Simulation summary

With PBE, we obtain for PtNi3Ti2Si2 (space group Pm) (+2.4% uniaxial strain along [001], other dimensions held) a density of states within about 0.2 eV of the Fermi level of 0.467 states/eV per atom, an energy relative to the unstrained cell of 4.735 meV/atom and a uniaxial stress, positive in tension of 5.098 GPa.

Calculations on InSc4B2N7 (space group No. 8) (biaxial ε∥ = -0.5%, (001) plane) with PBE yield a mean electron mass of 0.63 electron masses.

With SevenNet-0 (machine-learned potential), we obtain for HfTi2Nb2N5 (space group R3m) a shear modulus (Hill average) of 92.68 GPa, a Young's modulus (Hill average) of 249.6 GPa, an elastic constant C11 of 396.0 GPa, an elastic constant C12 of 197.7 GPa, an elastic constant C13 of 232.6 GPa and an elastic constant C33 of 324.1 GPa.

Calculations on In4PAs2Sb (space group R3m) with SevenNet-l3i5 (machine-learned potential) yield a lowest optical phonon at the zone centre (negative if imaginary) of 29.93 cm⁻¹.

Calculations on a sheet of ordered Cd0.5Zn0.5I2 with PBEsol yield a mean distance to the nearest neighbour of 2.859 Å, a height between the outermost atoms of 3.357 Å, a lattice constant a of 4.108 Å, a lattice constant b of 7.158 Å and a mean distance from the I site to its 3 nearest neighbours of 2.898 Å.

Calculations on ordered GaP0.4As0.4Sb0.2 (space group No. 119) with LDA yield a volume of 22.1 Å³ per atom.

Calculations on Co3MnNb2 (space group No. 194) with PBEsol yield a net moment of 0.25 μB per atom.

Experimentally, unstrained Ga2O3 (C2/m) has a volume of 10.44 Å³/atom (273 K, diffraction). Calculations on α-Ga2O3 (space group R-3c) (+2.4% biaxial strain in the (0001) plane) with PBEsol yield a volume of 10.0 Å³ per atom.

Calculations on AlInZn3O6 (space group No. 160) (biaxial ε∥ = -0.5%, (0001) plane) with PBEsol yield a volume of 11.4 Å³ per atom.

With PBEsol, we obtain for L12 NbCo3 (space group Pm-3m) a bulk modulus of 263 GPa.

Calculations on α-Hg3S2Cl2 (at 4 gigapascals) with PET-OMAD-S (machine-learned potential) yield a lowest optical phonon at the zone centre (negative if imaginary) of 27.83 cm⁻¹.

With PBE, we obtain for GaFe3Mn3Si (space group No. 160) (uniaxial strain ε = +1.5% along [0001]) (remark: doubtful) a mean transverse strain of -0.248 %.